Calculated properties

Ba2AgAuIn (space group #44) was studied in PET-MAD-S 1.6 (machine-learned potential), where its volume equals 31.1 Å³ per atom. Within HSE06 hybrid DFT, NaSr2Fe2N3 (space group C2/c) is found to have a calculated band gap of 1.68 eV. Within r²SCAN+rVV10+SOC, MgIr2Sn2 (space group #59) is found to have a volume of 18.6 Å³ per atom. Experiment gives Ni3Si (Cu3Au type, Pm-3m) a density of 7.905 g/cm³. Ni3Si (trinickel silicide) (space group #225) was studied in GGA-PBEsol, where its density equals 8.111 g/cm³, its mean distance to the nearest neighbour equals 2.386 Å, its lattice constant a equals 5.509 Å and its mean distance from the Ni site to its 8 nearest neighbours equals 2.386 Å. Within TPSS, Bi12HfO20 (space group #197) is found to have a hole mass (harmonic mean over directions) of 0.916 m_e. CaSF (space group #12) was studied in AM05, where its bulk modulus equals 53 GPa. HfVS2Se2 (space group #164) was studied in rVV10 (remark: without LO-TO splitting), where its highest zone-center phonon equals 327 cm⁻¹. CuZn4O5 (space group #71) was studied in MACE-MPA-0 (machine-learned potential), where its volume equals 10.1 Å³ per atom. Within HSE06 hybrid DFT, Ta2W3Nb2 (space group R-3m) (remark: without LO-TO splitting) is found to have a highest zone-center phonon of 238 cm⁻¹. Fe2Ru9Cu (space group #123) (-1.5% biaxial strain in the (001) plane) was studied in DFT-LDA, where its magnetic moment equals 0.00 μB per atom. Within HSE06 hybrid DFT, NbPtSe2Te2 (space group P-3m1) (remark: doubtful: it includes the strain energy of another functional's geometry) is found to have a formation energy of -0.50 eV per atom. Within mBEEF, WRu2Pt (space group #38) (-1% biaxial strain in the (001) plane) is found to have a calculated band gap of 0.00 eV. NbSn2S3Se3 (space group #146) (at 2 GPa) was studied in DFT-LDA, where its calculated band gap equals 0.00 eV. Within rVV10, C6H6S6 (space group #14) is found to have a hole mass (harmonic mean over directions) of 3.489 m_e. Hf3SiO8 (space group I-42m) was studied in vdW-DF2 (remark: doubtful), where its electron effective mass equals 1.75 electron masses. Experimentally, LuVO4 (I41/amd) has a volume of 12.80 Å³/atom (298 K, diffraction). scheelite-type LuVO4 (space group I41/a) was studied in HSE06 hybrid DFT, where its volume equals 11.5 Å³ per atom. PbMnZnF6 (space group #149) was studied in HSE06 hybrid DFT, where its calculated band gap equals 4.47 eV. Sc9Al3O2 (space group #164) (-1.2% uniaxial strain along [11-20]) was studied in GGA-PBEsol, where its calculated band gap equals 0.00 eV. Pb4MnSe2Te3 (space group #107) (+2.4% biaxial strain in the (001) plane) was studied in MACE-MPA-0 (machine-learned potential) (remark: not the ground state), where its volume equals 32.7 Å³ per atom. Within SCAN, InAl6BN8 (space group #156) is found to have a hole mass (harmonic mean over directions) of 0.795 m_e. InAl4P4Sb (space group R3m) (+3% biaxial strain in the (0001) plane) was studied in SCAN, where its electron effective mass equals 0.38 electron masses. Within GGA-PBEsol, Mn6FeGaO2 (space group #225) (on the lattice of Mn6FeGaN2) is found to have a density of states within about 0.2 eV of the Fermi level of 0.821 states/eV per atom, a spin polarisation near the Fermi level of -2.56 % and a largest spin moment on one atom of 2.388 μB. Zr2Al3 (space group Fdd2) was studied in LAK, where its density of states within about 0.2 eV of the Fermi level equals 0.509 states/eV per atom. CaPb4Se5 (space group #87) was studied in GGA-PBEsol, where its volume equals 27.9 Å³ per atom.